First-principles data

In₂NaI₃ (Immm, #71), -4.5% biaxial strain in the (010) plane / DFT-LDA / ΔE vs. the undeformed cell 31.50 meV atom⁻¹ / direction-averaged in-plane stress σip (positive for tension) -3.624 GPa
Hf2SiGe (Amm2) / HSE06 hybrid DFT / density of states within about 0.2 eV of the Fermi energy 0.224 states/eV per atom
IrLaSiO (P4/nmm, #129) / MACE-MPA-0 (machine-learned potential) (remark: without LO-TO splitting) / ω_max(Γ) 594 1/cm
NiAs-type AlP (P63/mmc), at 2 GPa / r2SCAN meta-GGA / length of lattice vector a 3.576 Å / lattice parameter c 5.678 Å / ρ 3.061 g/cm^3 / average distance from each atom to its closest neighbor 2.506 Å / shortest Al–neighbor distance in the first coordination shell 2.506 Å / largest Al–ligand distance in the first coordination shell 2.506 Å [experiment: AlP (cubic, F-43m) at ambient pressure: density = 2.4 g/cm³ (300 K)]
IrTiGe (P6̄m2, #187), -1.5% uniaxial strain along [0001] / HSE06 hybrid DFT / wavenumber of the lowest-lying optical phonon at the Brillouin zone centre (negative if imaginary) 116.7 1/cm
CuRh3 (P4/mmm) / DFT (PBEsol) (remark: without LO-TO splitting) / ω_max(Γ) 261 1/cm
Sr3PCl3 (Pm-3m) / DFT-LDA / V/N 28.9 A^3/atom
CoC₂N₂S₂ (C2/m, #12), at 1.5 GPa / HSE06 hybrid DFT / maximum local spin moment 2.563 Bohr magnetons [experiment: CoC2N2S2 (C2/m) at ambient pressure: ordered moment = 3.02 μB (for Co, 1.5 K, neutron powder diffraction)]
Ag₂Zn₃Sr (P6/mmm, #191) / DFT (PBEsol) / incompressibility 71 GPa
hexagonal delafossite CuYO₂, -1.6% uniaxial strain along [0001] / r2SCAN+D3(BJ)-ATM / V/N 15.1 A^3/atom
Zr₂N₂O (C2/m, #12) / HISS / theoretical minimum direct band gap 3.608 eV
Ga3AlP2As2 (Pmm2), at 0.5 GPa / DFT-LDA / theoretical band gap 1.17 eV
Au₂K₆SeS₃ (R3, #146) / PET-OMAD-S (machine-learned potential) / incompressibility 20 GPa
RbCs₃Fr₂H₆ (Cm, #8) / DFT (PBEsol) / E_form -0.17 eV per atom
Ag2CdSnSTe3 (Cm), -3% uniaxial strain along [010], other dimensions held / evGW0@r2SCAN / theoretical band gap 0.61 eV
FeIr3 (P4/mmm), +2.25% biaxial strain in the (001) plane / DFT (PBEsol) / density of states within about 0.4 eV of the Fermi energy 1.101 states/eV per atom / largest normal-mode wavenumber at the simulation cell's Brillouin-zone center 222.0 1/cm / maximum local spin moment 2.479 Bohr magnetons / ΔE vs. the undeformed cell 21.02 meV atom⁻¹ / direction-averaged in-plane stress σip (positive for tension) 10.52 GPa
TiRhCuGa (F-43m), +1.2% biaxial strain in the (111) plane / PET-OMat-S (machine-learned potential) / wavenumber of the lowest-lying optical phonon at the Brillouin zone centre (negative if imaginary) 92.22 1/cm
CuRuY (Imma, #74), -1% biaxial strain in the (001) plane / HSE06 hybrid DFT / density of states within about 0.2 eV of the Fermi energy 0.438 states/eV per atom / ΔE vs. the undeformed cell 2.264 meV atom⁻¹ / direction-averaged in-plane stress σip (positive for tension) -2.184 GPa
Tl2Ga2S3Te (P3m1), at 0.5 GPa / HSE06+D3(BJ) / V/N 25.1 A^3/atom
Ag₂SrTe₂ (P3̄m1, #164) / DFT (PBEsol) / me* 0.10 m_e
Cs2LiTlCl6 (Fm-3m), +0.5% biaxial strain in the (001) plane / HISS / theoretical minimum direct band gap 3.410 eV
Rb2Sb2STe2Se (P1) / DFT-LDA (remark: doubtful: it includes the strain energy of another functional's geometry) / excess enthalpy over a mechanical mixture of P1 Rb₂Sb₂SSe₃ and P1 Rb₂Sb₂STe₃ 13.81 meV atom⁻¹
RuCo2GeSi2 (P4mm) / LDA+SOC / net spin moment 0.09 μB/atom
AlGaAsSb (P3m1, #156) / r2SCAN meta-GGA / directionally averaged lattice thermal conductivity κL at 300 K 35.71 W/(m K) / in-plane (⊥ c) lattice thermal conductivity at 300 K 39.82 W/(m K) / mean phonon thermal conductivity κph at 300 K, excluding phonon-isotope scattering 36.45 W/(m K)